ordered AlP0.5As0.5 (No. 115), shear strain of +4.5% between the [100] and [001] directions | PBE0 | calculated band gap 2.53 eV
lutetium tantalate (No. 119) | PBEsol | bulk modulus B 180 GPa
CdMg2O6Zn3 (No. 156), (11-20) in-plane biaxial strain of -1.2% | HSE03 | calculated band gap 2.84 eV
rhodium dioxide (No. 225) | r2SCAN | average DOS within approximately ±0.2 eV of the Fermi level 0.448 states/eV per atom | average Fermi velocity 4.683 10⁵ m/s
tetragonal platinum(II) sulfide, shear strain of +3.6% between the [110] and [001] directions | r2SCAN | calculated band gap 0.69 eV; vs expt.: unstrained PtS (P42/mmc): band gap = 1.4 eV (powder, diffuse reflectance)
ordered Mg0.5Zn0.5O (No. 25) | rigid-ion Morse (force field) | volume 9.3 Å³ per atom
rock-salt silver fluoride | AM05 (remark: doubtful) | average DOS within approximately ±0.2 eV of the Fermi level 0.189 states/eV per atom
ordered In0.5Ga0.5Te (No. 160) | PBEsol+D3(BJ) | volume 30.8 Å³ per atom